| Compound | Space group | Method | Atomic volume [Å3/atom] | observed |
|---|---|---|---|---|
| PrTmCo2O6 | No. 146 | DFT (r2SCAN) | 10.5 | - |
| Na4AlGe | No. 129 | DFT (PBEsol) | 28.6 | - |
| NaAlSiO4 | No. 7 | r2SCAN+rVV10 | 13.1 | NaAlSiO4 (P32): volume 13.44 Å³/atom (300 K, diffraction) |
| Y4RuGa | No. 11 | DFT (r2SCAN) | 25.1 | - |
| Lu2Cr4GaAl | No. 166 | r2SCAN+rVV10 | 17.3 | - |
| YBr3 | No. 148 | r2SCAN+rVV10 | 34.2 | - |
| KSbF4 | P4/nmm | r2SCAN+rVV10 | 17.6 | KSbF4 (Pmmn): volume 17.79 Å³/atom (diffraction) |
| K2TaSbO6 | No. 225 | DFT (r2SCAN) | 12.6 | - |
| BaZnSb2 | No. 139 | r2SCAN+rVV10 | 29.7 | - |
| LiMgGa | P-3m1 | DFT (r2SCAN) | 17.7 | - |
| NaMnAs | No. 129 | r2SCAN+rVV10 | 20.2 | volume 20.87 Å³/atom (diffraction) |
| Mg6IrAl2 | No. 189 | DFT (r2SCAN) | 19.1 | - |
| ThAlH2 | No. 63 | r2SCAN+rVV10 | 13.5 | - |
| Sm2InGe2 | No. 127 | DFT (r2SCAN) | 23.9 | volume 23.23 Å³/atom (120 K, diffraction) |
| BaRe2O8 | C2/m | DFT (r2SCAN) | 17.5 | - |
| Li3Hg4 | No. 220 | r2SCAN+rVV10 | 19.5 | - |